DFT-HSE06 run on LiIrS2 [P-3m1] finished: theoretical bandgap = 2.18 eV
DFT-r2SCAN run on NaSbTe2 [P63/mmc] finished: theoretical Eg^dir = 0.91 eV [expt.: NaSbTe2 (alloy, Fm-3m): band gap 0.47 eV]
DFT-r2SCAN run on SrBeO2 [R-3c] finished: highest hole effective mass in any crystal direction = 4.39 mₑ, splitting between the top two valence bands at the VBM = 0.00 eV, smallest vertical gap to the next band up among states near the conduction band edge = 1.57 eV, closest approach in energy of the top valence band to the next lower band around the VBM = 0.00 eV, energy separation between the CBM and the opposite-spin conduction band edge = 0.00 eV, depth of the highest opposite-spin valence state below the valence band maximum = 0.00 eV
DFT-r2SCAN run on YbThC2H2 [Cm] finished: ΔE vs. competing phases = 56 meV atom⁻¹, DOS at the Fermi level = 0.39 per eV per atom
DFT-PBEsol run on fluorite-type BaCl2 finished: ρ = 3.67 g/cm3 [expt.: BaCl2 (Pnma): density 3.856 g/cm³ (297 K)]
DFT-r2SCAN run on Tb2Rh3In [R-3m] finished: ΔHf = -0.77 eV/atom
DFT-r2SCAN run on LuNiSi2P [Cmmm] finished: cell volume per atom = 15.3 Å3/atom
DFT-PBE run on SrCdBi2 [I4/mmm] finished: ρ = 8.02 g/cm3, ΔE vs. competing phases = -14 meV atom⁻¹, atomisation energy per atom = 2.34 eV/atom, DOS at the Fermi level = 0.28 per eV per atom [expt.: density 8.35 g/cm³ (SrZnBi2 type, single crystal, X-ray density, X-ray diffraction)]
DFT-HSE06 run on Mg2PbAs2 [P-3m1] finished: theoretical bandgap = 0.88 eV
DD-r²SCANH with spin-orbit coupling run on KTlCl2 [P4/mmm] finished: DD-r²SCANH Eg(min. direct) − Eg(fundamental) = 0.00 eV
r²SCAN+rVV10 run on Tc4O11F6 [P-1] finished: ρ = 4.24 g/cm3, ΔE vs. competing phases = 19 meV atom⁻¹, atomisation energy per atom = 4.69 eV/atom
DFT-HSE06 run on Ga5Te6Cl3 [Pm] finished: theoretical bandgap = 1.33 eV